Formula & Symmetry & Case & Functional & Result & experimental value \\
\hline
Mn2SnS6 & C2/m & neutral S vacancy (next to 1 Mn and 2 Sn), 27-atom cell & HSE06 & calculated gap between the highest occupied and lowest unoccupied levels 0.178 eV; net spin magnetization integrated over the cell 18 μ_B; largest atomic spin magnetic moment 3.843 μ_B & - \\
CaZrNi$_2$Sb$_2$ (11$\bar{2}$0) surface & No. 160 & 8.7 Å film & PBEsol & surface energy σ 1.41 J m-2 & - \\
Mn2CoSb & F-43m & - & SCAN+rVV10 & magnetization M 1.00 μ_B/atom & saturation moment per atom = 0.98 μB (polycrystal, 5 K, SQUID) \\
TaMnRh$_6$ & No. 123 & - & AM05 & D(E) averaged from about 0.4 eV below to about 0.4 eV above E$_F$ 0.990 states/eV per atom; spin polarization around the Fermi energy 23.21 %; largest atomic spin magnetic moment 3.240 μ_B & - \\
La$_2$YGaN & No. 123 & neutral missing La atom, 30-atom cell & HSE06 & D(E) averaged from about 0.4 eV below to about 0.4 eV above E$_F$ 0.401 states/eV per atom & - \\
Zn$_3$In$_2$Ge$_3$N$_8$ & No. 35 & substitutional C on the N site (next to 1 In and 3 Zn), 1 in 16 & HSEsol & D(E) averaged from about 0.4 eV below to about 0.4 eV above E$_F$ 0.070 states/eV per atom & - \\
SrBi$_2$O$_4$ & No. 12 & substitutional Mg on the Bi site (site 2 of 2), 1 in 8 & r²SCAN+D3(BJ) & unit cell dimension a 18.56 angstrom; b-axis length 4.282 angstrom; lattice parameter c 6.099 angstrom; average bond length at the dopant site (4 nearest neighbors) 2.035 angstrom; relative change in volume per atom -4.137 % & - \\
HfPdSi (001) surface & No. 62 & 15.1 Å film & r2SCAN & surface energy σ 2.54 J m-2 & - \\